DFT results

Compound  Space group  System  measured  Method  Result
MgTiO3  C2/m  -  MgTiO3 (geikielite, R-3): band gap 3.7 eV  HSE  calculated energy band gap 4.50 eV
Al3GaN4  Cm  -  -  r²SCAN  harmonic mean of the directional hole effective masses 0.704 mₑ
IrCu3  R-3m  -  -  r²SCAN  electronic density of states near the Fermi level (within about 0.2 eV) 0.574 states/eV per atom; Fermi-surface average of vF 4.759 10⁵ m/s
half-Heusler TiPtGe  F-43m  -0.8% biaxial strain in the (001) plane  -  GGA-PBEsol  atomic volume 17.2 Å3/atom
YMg4Ca  F-43m  -  -  GGA-PBEsol  formation energy from the elements -0.09 eV/atom
WNi2CoO6  R3  at 6 GPa  -  PBEsol+U  highest spin moment of any atom 2.633 μB
wurtzite GaP  -  -  GaP (F-43m): electron mass 0.34 m_e (300 K, optical)  PBE+D3  conduction-band effective mass 0.18 mₑ
SnZn2GeO6  R3  (10-10) in-plane biaxial strain of +0.75%  -  MACE-MPA-0+D3(BJ) (machine-learned potential)  energy relative to the unstrained structure 1.171 meV per atom; average in-plane stress (tensile positive) 2.340 GPa
MoSiC2  P-4m2  +2% biaxial strain in the (001) plane  -  GGA-PBEsol  strain perpendicular to the (001) plane -1.978 %
lonsdaleite Ge  -  (0001) in-plane biaxial strain of -2%  unstrained Ge (Fd-3m): volume 22.64 Å³/atom (298 K, diffraction)  PET-OMat-S (machine-learned potential)  atomic volume 23.1 Å3/atom
Mg3Zn3S5Se  P3m1  -  -  PET-OMat-S (machine-learned potential)  incompressibility 58 GPa
GeSiO4  C2221  (001) in-plane biaxial strain of +3%  -  GGA-PBEsol  energy relative to the unstrained structure 3.828 meV per atom; average in-plane stress (tensile positive) 1.486 GPa